Computed values

| Crystal | Space group | Case | Functional | Remark | Result | experiment |
|---|---|---|---|---|---|---|
| beta-CoGa | - | under uniaxial strain of +2% in the [001] direction | HSE06 | - | density of states within about 0.2 eV of the Fermi energy 0.319 states/eV per atom; mean magnitude of the group velocity on the Fermi surface 3.787 10⁵ m/s; energy difference ΔE with respect to the unstrained lattice 2.957 meV per atom; uniaxial stress (+ tensile, − compressive) 3.543 GPa | - |
| Sn3Si5 | R3m | on the lattice of Ge3Si5 | PBEsol | - | density of states within about 0.2 eV of the Fermi energy 0.237 states/eV per atom | - |
| KH2I | Pmmn | - | LDA | doubtful | mh* (harmonic average over directions) 1.585 m0 | - |
| CaGaPO | P3m1 | - | PBEsol | - | formation enthalpy -1.67 eV per atom | - |
| ZrSe2S6 | C2/m | - | r²SCAN+D3(BJ) | - | formation enthalpy -0.44 eV per atom | - |
| Sc4PAsBiSb | P2/m | - | PBEsol | - | volume per atom 21.9 Å3/atom | - |
| Co2IrSi3 | P4/mmm | - | PBEsol | - | wavenumber of the lowest-lying optical phonon at the Brillouin zone centre (negative if imaginary) 83.32 cm^-1 | - |
| fcc gold | - | under uniaxial strain of +1.5% in the [001] direction | PBEsol | - | calculated bandgap energy 0.00 eV | unstrained Au (Fm-3m): band gap = 0 eV (a metal, no gap) |
| InB2As3 | Imm2 | on the lattice of GaB2As3 | OFR2 | doubtful: the gap is so narrow that the bands may be crossed or inverted | calculated bandgap energy 0.09 eV | - |
| LiLu2O3H | Immm | with the lattice vectors of LiLa2O3H | MACE-MPA-0 (machine-learned potential) | - | wavenumber of the lowest-lying optical phonon at the Brillouin zone centre (negative if imaginary) -571.5 cm^-1 | - |
| Hf2Au3Cu | P4mm | - | r²SCAN+D3(BJ) | - | density of states within about 0.2 eV of the Fermi energy 0.472 states/eV per atom | - |
| zinc bromide (ZnBr2) | P-3m1 | - | LDA | - | formation enthalpy -1.10 eV per atom | ZnBr2 (I41/acd): formation enthalpy = -328.7 kJ/mol (298 K) |